Calculated properties

Crystal  Symmetry  System  expt.  Method  Remark  ω_max(Γ) [cm-1]
L12 Pt3Zr  -  +0.75% equibiaxial strain in (001)  -  r2SCAN meta-GGA  without LO-TO splitting  169
Sn3TiC4  #156  -  -  DFT (PBEsol)  without LO-TO splitting  716
CoFeTa4  #97  +3% shear deformation between [110] and [001]  -  DFT (PBEsol)  without LO-TO splitting  314
NaRbH2I4  #23  -  -  DFT (PBEsol)  without LO-TO splitting  931
delta′-dititanium nitride  -  -3% biaxial strain parallel to (100), zero out-of-plane strain  -  PET-OMAD-S (machine-learned potential)  without LO-TO splitting  744
NbMn4Pb  F-43m  -  -  DFT (PBEsol)  without LO-TO splitting  321
GaMn2LiO4  #121  -  -  r2SCAN meta-GGA  not the ground state; without LO-TO splitting  633
Ga2AlBSb4  P-42m  -  -  DFT (PBEsol)  without LO-TO splitting  481
ceria (CeO2)  Fm-3m  +1% biaxial strain in the (111) plane  unstrained CeO2 (fluorite, Fm-3m): highest zone-centre phonon = 465 cm⁻¹  HSE06 hybrid DFT  without LO-TO splitting  446
RuRh3Al4  P4/mmm  on the lattice of RuCo3Al4  -  r2SCAN meta-GGA  without LO-TO splitting  489
InZnLaSr  #216  -  -  MACE-MPA-0 (machine-learned potential)  without LO-TO splitting  120
L21 AlPd2Zr  -  +3% biaxial strain parallel to (001), zero out-of-plane strain  -  DFT (PBEsol)  without LO-TO splitting  225
CdAg2GeCl6  #146  -  -  r2SCAN meta-GGA  without LO-TO splitting  253
Co3Si2  #166  -  -  r2SCAN meta-GGA  without LO-TO splitting  486
SnZnCl6  #148  in the unit cell of CdSnCl6  -  r2SCAN meta-GGA  without LO-TO splitting  298
SnCu3  #194  +2.25% shear deformation between [1-100] and [11-20]  -  DFT (PBEsol)  without LO-TO splitting  229